Crystal; Space group; Case; Theory; Remark; Result; observed
PrAgSb2; P4/nmm; -; PBEsol; doubtful; DOS within ~0.2 eV of EF 2.099 states/eV per atom; -
monoclinic PbCs₂Ge₂Te₄; C2/m; -; SevenNet-l3i5 (machine-learned potential); -; "modulus of rigidity (Hill average) 5.90 GPa; Young's modulus (Voigt–Reuss–Hill average) 16.01 GPa; highest Gamma-point phonon wavenumber of the calculated cell 159.6 cm⁻¹; Hill-averaged Poisson ratio 0.356; longitudinal sound velocity vl (polycrystalline) 2.213 km/s; polycrystalline transverse sound velocity 1.045 km/s"; -
(001) orthorhombic NiScMg surface; Cmcm; film thickness 7.5 Å; PBEsol; -; vacuum work function 3.7 eV; -
tetragonal TaO₂; I4₁/a; -; LDA; doubtful: it includes the strain energy of another functional's geometry; formation enthalpy -3.0 eV/atom; -
(001) orthorhombic CuZrLa surface; Cmcm; film thickness 4.9 Å; HSE06; -; calculated bandgap energy 0.0 eV; -
rhombohedral GaSc₂Y₂N₅; R3m; neutral Vac_Y (site 2 of 2), supercell size: 30 atoms, reference: pure elements; HSE06; doubtful: it includes the strain energy of another functional's geometry; defect formation energy 10.1 eV; -
(100) tetragonal NiCoLaAs₂ surface; I4̄m2; film thickness 6.1 Å; r2SCAN; doubtful; vacuum work function 3.8 eV; -
tetragonal SnZn₃Se₄; I4̄2m; -; HSE06; -; formation enthalpy -0.6 eV/atom; -
tetragonal Ni₅V₄; I4/mmm; Zn_Ni (next to 8 Ni and 4 V), on 1 of 15 sublattice sites; BEEF-vdW; -; DOS within ~0.4 eV of EF 1.151 states/eV per atom; -
Zn2SiGeP4; I-4; -; PBEsol; -; "hole effective mass (harmonic mean over directions) 0.273 m₀; modulus of rigidity (Hill average) 53.14 GPa; Young's modulus (Voigt–Reuss–Hill average) 132.6 GPa; highest Gamma-point phonon wavenumber of the calculated cell 467.5 cm⁻¹; alloy formation enthalpy from the I4̄2d parent compounds ZnSiP₂ and ZnGeP₂ 0.242 meV/atom; Hill-averaged Poisson ratio 0.248"; -
tetragonal Ga₃PdNi₄; P4/mmm; -; PBEsol; -; V/N 12 Å3/atom; -
Au; Fm-3m; (10-10) surface, 11.1 Å film; PBEsol; -; vacuum work function 5.2 eV; Au (Fm-3m): work function = 5.1 eV (approximate)
Ta2Si; I4/mcm; Zn substituting for Si, 1 in 8; AM05; -; DOS within ~0.4 eV of EF 0.586 states/eV per atom; -
(001) orthorhombic CdAuRbS₂ surface; Pcca; film thickness 13.9 Å; r2SCAN; -; "average nearest-neighbor distance ⟨dNN⟩ 2.535 Å; film thickness measured between the outermost atomic centers 14.34 Å; shortest interatomic distance 2.309 Å"; -
monoclinic AlGaMgO₄; C2/m; Sn_Ga, on 1 of 6 sublattice sites; HSE06; -; substitutional energy 4.1 eV; -
tetragonal Co₇Mn; P4/mmm; neutral Vac_Mn, 32-atom supercell, Co-rich conditions; r2SCAN; doubtful; defect formation energy 1.9 eV; -
tetragonal NbYAsO; P4/nmm; -; SevenNet-0 (machine-learned potential); -; "c44 25.86 GPa; Hill-averaged Poisson ratio 0.256; longitudinal sound velocity vl (polycrystalline) 3.518 km/s; polycrystalline transverse sound velocity 2.014 km/s; Debye temperature derived from elastic moduli 254.2 K"; -
rhombohedral ordered TiPtGe₀.₅Si₀.₅; R3m; -; rev-vdW-DF2; doubtful: it includes the strain energy of another functional's geometry; formation enthalpy -0.9 eV/atom; -
rhombohedral TaBiBa₂O₆; R3̄; La_Ba, on 1 of 8 sublattice sites; r2SCAN; -; "net μ_spin per cell 1 μB; largest local magnetic moment (spin contribution) 0.159 μB"; -
monoclinic Na₂Te₃Mo₃O₁₆; C2; neutral Vac_O (site 1 of 8), supercell size: 24 atoms; DD-RSH-CAM; -; calculated energy of the lowest unoccupied state relative to the highest occupied state 3.043 eV; -
ZrPt2S2Se4; Cm; Sb substituting for S (next to 1 Pt and 2 Zr), 8.33% Sb; r2SCAN0; doubtful: the k-mesh, or the interpolation on it, may be too coarse; "calculated largest energy gap near the Fermi level 1.293 eV; calculated energy of the lowest unoccupied state relative to the highest occupied state 1.293 eV"; -
(010) monoclinic Zn₂Cu₄Y₃ surface; C2/m; film thickness 4.3 Å; HSE06; -; calculated bandgap energy 0.0 eV; -
In15FeP16; I-43m; -; OFR2; -; "calculated largest energy gap near the Fermi level 0.336 eV; calculated energy of the lowest unoccupied state relative to the highest occupied state 0.336 eV"; -
LiLuSTe; P3m1; -; TASK; -; hole effective mass (harmonic mean over directions) 0.411 m₀; -
C15 Ni₂Gd; -; Ca_Gd, 25% Ca-doped; PBEsol+SOC; -; "DOS within ~0.4 eV of EF 0.767 states/eV per atom; net μ_spin per cell 20.93 μB; largest local magnetic moment (spin contribution) 6.763 μB; magnitude of the largest atomic orbital magnetic moment 0.040 μB"; -
Nb2O5; C2/m; -; r2SCAN; -; "modulus of rigidity (Hill average) 24.84 GPa; Young's modulus (Voigt–Reuss–Hill average) 65.90 GPa; Hill-averaged Poisson ratio 0.326; longitudinal sound velocity vl (polycrystalline) 5.130 km/s; polycrystalline transverse sound velocity 2.605 km/s; Debye temperature derived from elastic moduli 336.6 K"; "Nb2O5 (P2/m): shear modulus = 58.5 GPa (polycrystal, 295 K, sonic resonance), Poisson's ratio = 0.32 (polycrystal, 295 K, sonic resonance); Nb2O5 (phase not stated): Young's modulus = 150 GPa (ceramic, 293 K, hot pressed, approximate value)"
(112̄0) trigonal NiCo₃Rh₂ surface; P3m1; film thickness 6.4 Å; PBEsol; -; "average nearest-neighbor distance ⟨dNN⟩ 2.397 Å; film thickness measured between the outermost atomic centers 5.188 Å; shortest interatomic distance 2.319 Å"; -
monoclinic HfZn₂O₄; C2/m; -; r2SCAN+D3(BJ)-ATM; -; "calculated largest energy gap near the Fermi level 3.338 eV; calculated energy of the lowest unoccupied state relative to the highest occupied state 3.338 eV"; -
orthorhombic In₃P₂As; Pmm2; neutral In_As, supercell size: 24 atoms; HSE03; doubtful: the moment doesn't fit the electron count, so bands are partly filled on this k-mesh; "calculated energy of the lowest unoccupied state relative to the highest occupied state 0.000 eV; net μ_spin per cell 0.999 μB; largest local magnetic moment (spin contribution) 0.159 μB"; -
(001) monoclinic WP₄ surface; C2/c; film thickness 8.1 Å; rMS-RPBEl; -; vacuum work function 4.8 eV; -
monoclinic ordered ScSbSe₁.₅S₁.₅; Pm; -; rVV10; -; CBM effective mass 0.74 m₀; -
Pu2Ni2In; P4/mbm; -; LDA; not the ground state; magnetic moment per atom 2.0 μB/atom; -